DFT results

According to QSGW, TlBiS2 in R-3m (on the r2SCAN+rVV10 structure) has a calculated bandgap energy of 1.1 eV. Experimentally, it has a band gap of 0.4 eV. According to G0W0 from HSE06, rock-salt LiBr in Fm-3m (on the r2SCAN structure) has a calculated bandgap energy of 7.9 eV. In experiments on it, the band gap is 7.6 eV (NaCl structure). According to HSE06 hybrid DFT, chalcopyrite MnGeP2 (on the r2SCAN structure) has a calculated bandgap energy of 1.8 eV. At the DD-RSH-CAM with spin-orbit coupling level, Ag2WO4 in Pnn2 (on the HSE06 structure) shows a calculated bandgap energy of 4.4 eV. Experimentally, it has an optical gap of 3.22 eV (at an unstated temperature, on a commercial sample). At the PBE0 level, Pb2V2O5(SeO3)2 in P-1 shows a calculated bandgap energy of 4.6 eV. In experiments on Pb2V2O5(SeO3)2 (triclinic), the band gap is 2.39 eV. According to QSGW, Sn2P2Se6 in P21/c (on the r2SCAN+rVV10 structure) has a calculated bandgap energy of 2.2 eV. Experiment gives it a band gap of 1.73 eV (single crystal). At the r2SCANh level, Ba3Er2P4S16 in Pbcn (on the r2SCAN structure) (remark: 4f levels left out) shows a calculated bandgap energy of 3.4 eV. According to G0W0 from HSE06 with spin-orbit coupling, TiOBr in Pmmn (on the r2SCAN+U+rVV10 structure) has a calculated bandgap energy of 2.8 eV. Measurements on it find a band gap of 1.65 eV (bulk). At the PBEsol-1/2 level, KSbSe2 in P-1 (on the r2SCAN+rVV10 structure) shows a calculated bandgap energy of 2.2 eV. According to HSE06 hybrid DFT, wurtzite ZnO in P63mc (on the r2SCAN structure) has a calculated bandgap energy of 2.5 eV. Measurements on it find a band gap of 3.24 eV (powder, diffuse reflectance). At the CAM-B3LYP level, wulfenite (PbMoO4) (on the r2SCAN structure) shows a calculated bandgap energy of 6.6 eV. At the HSE06+D3 level, α-Sb5O7I shows a calculated bandgap energy of 3.5 eV. Experiment gives Sb5O7I (P21/c) an optical gap of 3.3 eV (2MC, single crystal, 298 K, optical absorption edge). According to HSE06 hybrid DFT, rhombohedral AgTaO3 in R3c (on the r2SCAN structure) has a calculated bandgap energy of 3.5 eV. At the r2SCAN0 level, Bi4Si3O12 in I-43d shows a calculated bandgap energy of 6.5 eV. In the lab, it shows an optical gap of 4.35 eV (single crystal, transmission cut-off wavelength). According to DFT (PBE), alpha-Fe2O3 in R-3c has a calculated bandgap energy of 0.6 eV. Measurements on it find a band gap of 2.2 eV (α, pure). At the GLLB-SC level, CdCl2-type CoCl2 (on the r2SCAN+U+rVV10 structure) shows a calculated bandgap energy of 2.5 eV. As measured, CoCl2 (R-3m) has an optical gap of 3.35 eV (single crystal, charge-transfer absorption edge). At the r2SCANh level, α-AgGaO2 in R-3m shows a calculated bandgap energy of 1.9 eV. Measurements on it find a band gap of 2.38 eV (α, delafossite). At the an optimally tuned hybrid level, CsTmZnTe3 in Cmcm (on the r2SCAN+rVV10 structure) (remark: 4f levels left out) shows a calculated bandgap energy of 2.6 eV. According to QSGW with the vertex, ZrGeTe4 in Cmc21 (on the r2SCAN+rVV10 structure) has a calculated bandgap energy of 0.8 eV. When it is measured, the optical gap is 0.5 eV (roughly, an indirect gap, at room temperature, from a Tauc plot, on bulk flakes). According to HSE06 hybrid DFT, FeSi-type OsSi (on the r2SCAN structure) has a calculated bandgap energy of 1.1 eV. Experiment gives it a band gap of 0.34 eV (cubic FeSi type, 300 K). According to r2SCAN0, Zn2In2S5 in R3m has a calculated bandgap energy of 1.7 eV. Experiment gives it a band gap of 2.62 eV (IIIa, 300 K, direct, E perpendicular to c, reflection). According to rev-vdW-DF2, NaSb in P21/c has a calculated bandgap energy of 0.4 eV. Experimentally, it has a band gap of 0.82 eV. At the HSE06 with spin-orbit coupling level, NaCl-type CaSe (on the r2SCAN+rVV10 structure) shows a calculated bandgap energy of 2.8 eV. As measured, it has a band gap of 3.85 eV (NaCl type, single crystal, 2 K, indirect, X conduction band to Gamma valence band). According to G0W0 from HSE06, CuMnO2 in C2/m (on the r2SCAN+U structure) has a calculated bandgap energy of 2.0 eV. At the HSE06+D3 level, filled skutterudite CeRu4Sb12 shows a calculated bandgap energy of 0.0 eV. Experiment gives CeRu4Sb12 (Im-3) an optical gap of 0.05 eV (filled skutterudite, optical). At the DFT (PBEsol) level, Eu3Sb4S9 in Pnma shows a calculated bandgap energy of 0.0 eV. At the r2SCANh level, tetragonal FeTe in P4/nmm shows a calculated bandgap energy of 1.2 eV. At the B3LYP level, CrS in C2/c shows a calculated bandgap energy of 2.6 eV. At the G0W0 from HSE06 level, BaB6 in Pm-3m (on the HSE06 structure) shows a calculated bandgap energy of 0.8 eV. According to r2SCAN, corrected for spin-orbit coupling, CsYTe3O8 in R-3 has a calculated bandgap energy of 3.8 eV. At the LC-ωPBE level, chalcopyrite ZnGeAs2 in I-42d (on the r2SCAN structure) shows a calculated bandgap energy of 5.2 eV. As measured, it has a band gap of 1.15 eV (chalcopyrite, at Γ). At the G0W0 from r2SCAN level, Mn2ZnAs2 in P-3m1 (on the r2SCAN structure) shows a calculated bandgap energy of 0.9 eV.